compound, symmetry, system, theory, remark, result, measured
Pd3Pt(11-20), No. 187, film thickness 6.8 Å, TASK, -, average DOS within approximately ±0.2 eV of the Fermi level 1.720 states/eV per atom, -
WTaSe2Te2, No. 156, "Se-site S (site 2 of 4), substituted fraction x = 1/12", TM, doubtful: it includes the strain energy of another functional's geometry, substitution energy E_sub -0.42 eV, -
Bi2Ca3Sb, No. 193, -, MACE-MPA-0 (machine-learned potential), without LO-TO splitting, highest phonon wavenumber at q = 0 (without LO–TO splitting) 177 cm-1, -
Ti2VCN2, I4/mmm, "neutral N-on-C antisite, 30-atom cell, from the pure elements", r²SCAN+rVV10, -, formation enthalpy -1.50 eV, -
Hf2SnGeO8, Pmmm, "neutral O vacancy (site 1 of 6), 24-atom cell", HSE06@PBE, -, theoretical largest gap near EF 3.087 eV; theoretical occupied-unoccupied gap 3.087 eV, -
CuLaBaS2Se, No. 63, -, DFT-r2SCAN, -, unit-cell edge length a 4.190 angstrom; b 13.78 angstrom; length of lattice vector c 11.13 angstrom, -
Zr4Mg3, No. 176, -, HSE03, -, theoretical band gap 0.00 eV, -
Au4Ba3, No. 71, -, DFT-PBEsol, -, formation energy from the elements -0.68 eV/atom, -
CuSn3O4, No. 38, -, MS-PBEl, -, average DOS within approximately ±0.2 eV of the Fermi level 0.222 states/eV per atom, -
InSc2N3(1 0 0), No. 129, film thickness 9.6 Å, DFT-PBEsol, -, E_surf 2.38 J m⁻², -
MnS2, No. 186, "ultrathin sheet, thickness 1 layer", MS1, -, electron affinity (EA) 5.57 eV, -
Pd3Te, No. 82, -, r²SCAN-L, doubtful: it includes the strain energy of another functional's geometry, formation energy from the elements -0.20 eV/atom, -
Zr3CoSi2, Pnma, "(100) surface, 10.5 Å film", r²SCAN+rVV10, doubtful: it includes the strain energy of another functional's geometry, E_surf 2.07 J m⁻², -
NbSiSb, No. 129, -, DFT-r2SCAN, -, unit-cell edge length a 3.655 angstrom; length of lattice vector c 8.214 angstrom, -
NbScO4(1 1 0), No. 15, film thickness 9.0 Å, vdW-DF2, -, electron affinity (EA) 3.18 eV, -
Sn2GeSSe5, No. 8, -, PET-MAD-S 1.6+D3(BJ) (machine-learned potential), -, GH 17.00 GPa; Young's modulus E in the Hill approximation 44.31 GPa; maximum zone-centre phonon frequency ω_max of the modelled cell 306.5 cm-1; alloy formation enthalpy from the P31m parent compounds Sn3SSe5 and Ge3SSe5 16.62 meV atom⁻¹; Poisson's ratio (Hill) 0.304, -
KFr2Cl3, No. 164, -, SG4, -, effective mass of electrons 0.41 m_e, -
InNa5S4(1 0 0), No. 11, film thickness 13.4 Å, PET-MAD-S 1.6 (machine-learned potential), -, E_surf 0.45 J m⁻², -
SiGe, R3, "Mg substituting for Si (site 3 of 4), 1 in 24", DFT-HSE06, doubtful: it includes the strain energy of another functional's geometry, substitution energy E_sub 2.08 eV, -
Pb3O4, Pbam, "Ta substituting for Pb (site 1 of 2), 1 in 12", PET-OMat-S (machine-learned potential), -, substitution energy E_sub -6.55 eV, -
Zn5Se2Te3(1 0 0), No. 44, film thickness 6.3 Å, DFT-HSE06, -, theoretical direct band gap 2.710 eV, -
BaSi2, No. 212, "neutral K in an interstitial position, 24-atom supercell", DFT-r2SCAN, -, maximum host-atom displacement 0.580 angstrom, -
Heusler Co2MnGe, -, "Ge-site Pt, substituted fraction x = 1/8", vdW-DF, doubtful: the result may owe much to the strain of another method's geometry, spin polarization near the Fermi level 28.58 %; net μ_spin per cell 40.33 μ_B, -
Y4SbBi3, No. 13, -, HSE12s, doubtful, average DOS within approximately ±0.4 eV of the Fermi level 0.099 states/eV per atom, -
AuK2Br5, No. 107, -, DFT-HSE06, -, cell volume per atom 34.6 Å^3/atom, -
Hg3Te2S, No. 5, -, PET-OMAD-S+D3(BJ) (machine-learned potential), -, bulk modulus B 34 GPa, -
CuY2O4, No. 139, -, DFT-r2SCAN, -, cell volume per atom 12.3 Å^3/atom, -
Ga4V2Er(1 0 1), No. 139, film thickness 4.0 Å, DFT-r2SCAN, -, E_surf 1.44 J m⁻², -
FeB4, No. 58, "B-site C (6-fold site), substituted fraction x = 1/32", DFT (LDA), doubtful: it includes the strain energy of another functional's geometry, substitution energy E_sub 1.57 eV, -
MoTiSTe3, No. 156, "neutral S antisite on the Mo site, 54-atom supercell", DFT (LDA), -, largest atomic spin magnetic moment 0.000 μ_B, -
HgCd4S4Se, No. 44, -, DFT-HSE06, -, theoretical direct band gap 1.389 eV, -
Al3Ga2N5, No. 12, -, HSEsol, -, theoretical band gap 3.84 eV, "Al3Ga2N5 (alloy, P63mc): band gap 5.0 eV (film, 10 K, band-edge photoluminescence peak)"